Computed values

crystal	symmetry	case	theory	volume [Å³/atom]	lab value
GaCuSeTe	P3m1, no. 156	-	PET-MAD-S 1.6 (machine-learned potential)	24.7	-
titanium vanadium oxide TiVO4	Pc, no. 7	-1.5% biaxial strain in the (010) plane	GGA-PBEsol	9.9	-
Se	P3121	-	PET-OMat-S+D3(BJ) (machine-learned potential)	25.3	volume 26.10 Å³/atom (diffraction)
Mn-Fe-Pt compound MnFe6Pt	P4/mmm, no. 123	-1% uniaxial strain along [110]	GGA-PBEsol	11.7	-